Calculated properties

With r²SCAN, we obtain for K4HfTi3Te8 [No. 166] a density of 4.99 g/cm³, an energy above competing phases of 12 meV/atom, a cohesive energy of 3.69 eV/atom and a states at Fermi level of 0.30 per eV per atom.
Calculations on a (11-1)-oriented surface of pyroxene CaNiGe2O6 with r²SCAN yield a surface energy of 1.1 J/m².
Calculations on BiNbSbSe6 [No. 1] with r2SCAN+rVV10 yield a density of 6.18 g/cm³, an energy above competing phases of 51 meV/atom, a cohesive energy of 3.65 eV/atom and a states at Fermi level of 0.15 per eV per atom.
With r2SCAN+rVV10, we obtain for CdIn2PbAs4 [No. 121] a density of 6.11 g/cm³, an energy above competing phases of 56 meV/atom, a cohesive energy of 2.94 eV/atom and a states at Fermi level of 0.00 per eV per atom.
Calculations on LiPt2Al [No. 123] with r²SCAN yield an energy given off on taking up N2 of 1.68 eV per molecule and a mass that the first step takes up as N2 of 3.3 %.
With the learned potential PET-MAD, at its own relaxed structure and not DFT's, we obtain for YIrB [No. 33] a volume in a learned potential, at its own relaxed structure of 16.21 Å³ per atom, a formation energy in a learned potential, at its own relaxed structures of -0.617 eV per atom and an energy above rivals in a learned potential, at its own relaxed structures of 206 meV per atom.
Calculations on Ac2NI3 [No. 2] with vdW-DF-cx yield a density of 6.90 g/cm³ and an energy above competing phases of -81 meV/atom.
With r²SCAN, we obtain for MnIn2AlO6 [P-6m2] a volume of 11 Å³ per atom.
With rev-vdW-DF2, we obtain for Pd3Sc2S6 [No. 229] a density of 3.91 g/cm³ and an energy above competing phases of 78 meV/atom.
With r²SCAN, we obtain for Ga2TaO3 [P21/m] a density of 5.79 g/cm³, an energy above competing phases of 305 meV/atom, a cohesive energy of 5.48 eV/atom and a states at Fermi level of 0.12 per eV per atom.
With r2SCAN+rVV10, we obtain for AlGeSe [No. 186] a volume of 24 Å³ per atom.
Calculations on Eu3Hf3Sb4 [No. 187] with r²SCAN yield a density of 8.05 g/cm³, an energy above competing phases of 190 meV/atom, a cohesive energy of 4.33 eV/atom and a states at Fermi level of 0.71 per eV per atom.
With HSE, we obtain for Mg2TiNbO5N [No. 1] a computed least direct gap of 4.12 eV and a computed band gap with spin-orbit coupling of 4.12 eV.
With r2SCAN+rVV10, we obtain for AuSbF2 [No. 63] a net magnetic moment of 0.0 μB per atom.
Calculations on MnTi2GeO6 [P-31m] with r2SCAN+U yield a net magnetic moment of 0.5 μB per atom.
With PBEsol+DMFT at 600 K, paramagnetic, we obtain for Sr4Tc5O15 [No. 83] (double counting: following, bands: pbesol, kelvin: 600) a paramagnet's gap by DMFT of 0.0 eV, a lasting local moment by DMFT of 1.99 μB and an instantaneous local moment by DMFT of 2.44 μB.
Calculations on GeSi2N4 [No. 62] with r²SCAN yield a density of 4.15 g/cm³ and a cohesive energy of 5.43 eV/atom.
With r²SCAN, we obtain for Ni3RhSi4 [No. 6] a net magnetic moment of 0.0 μB per atom.
With r2SCAN+rVV10, we obtain for Cr2Se2IBr [No. 25] a density of 5.09 g/cm³, an energy above competing phases of 11 meV/atom and a cohesive energy of 3.48 eV/atom.
Calculations on TaMoMn4Al2 [No. 123] with GGA-PBEsol yield a volume of 13 Å³ per atom.
With spin-polarised G₀W₀@r2SCAN (with r2SCAN+U's spin-orbit coupling added), we obtain for La2FeRhO6 [No. 14] (start: r²SCAN) a band gap by G0W0 from r2SCAN with spin-orbit coupling of 1.92 eV, a splitting of the conduction edge between the spins by G0W0 from r2SCAN with spin-orbit coupling of 0.00 eV and a margin from the conduction edge up to the lowest empty d level by G0W0 from r2SCAN with spin-orbit coupling of 0.00 eV.
Calculations on IrGa [No. 12] (NSP calculation) with r²SCAN yield a density of 15.55 g/cm³, a cohesive energy of 5.42 eV/atom and a states at Fermi level of 0.221 per eV per atom.
With r²SCAN, we obtain for InAlSnO4 [No. 7] a volume of 13 Å³ per atom.
With a learned potential, on a structure that the potential relaxed and DFT didn't, we obtain for SbO2 [No. 2] a volume by a learned potential, on a structure that it relaxed and DFT didn't of 17.21 Å³ per atom, a formation energy by a learned potential, on a structure that it relaxed and DFT didn't of -1.492 eV per atom and an energy above rivals by a learned potential, on a structure that it relaxed and DFT didn't of 107 meV per atom. Experimentally, Sb2O4 (phase not stated) has a formation enthalpy of -907.5 kJ/mol, or -1.568 eV/atom (298 K). Experimentally, SbO2 (Pna21) has a volume of 12.90 Å³/atom (diffraction).
Calculations on CuAuO(SeO3) [No. 2] with r2SCAN+rVV10 yield a net magnetic moment of 0.0 μB per atom.
With r²SCAN, we obtain for CdCo3S4 [P-43m] a largest atomic moment of 2.32 μB, a magnetisation of 0.00 T and a lead of parallel spins over the best other order of -133 meV per magnetic atom.
With r²SCAN, we obtain for NaAuHfO3 [Cm] a formation energy of -2.3 eV per atom.
Calculations on a (111)-oriented surface of ferrite (Fe) with r²SCAN yield a surface energy of 2.8 J/m². As measured, Fe (δ, Im-3m) has a mean surface energy of 2.22 J/m² (high temperature, printed temperature unit doubtful).
With r²SCAN, we obtain for Ba2Bi2OSe4 [No. 12] a volume of 30 Å³ per atom.
Calculations on Cu5FeSc6O13 [P3m1] with r2SCAN+U yield a largest atomic moment of 4.04 μB, a magnetisation of 0.00 T and a lead of parallel spins over the best other order of -24 meV per magnetic atom.
With r2SCAN+U, we obtain for NiMnO3 [No. 58] a largest altermagnetic splitting of 0.29 eV, a mean altermagnetic splitting of 0.045 eV and a lead of the best altermagnetic order over the best other of 2.5 meV per magnetic atom.
With r²SCAN, we obtain for Fe6WO12 [No. 148] a gain of a spin spiral over the lowest collinear order of 0.0 meV per magnetic atom, a twist of the spin spiral of 0 ° per nm and an angle from collinear of the spiral's nearest spins that turn of 0.00 °.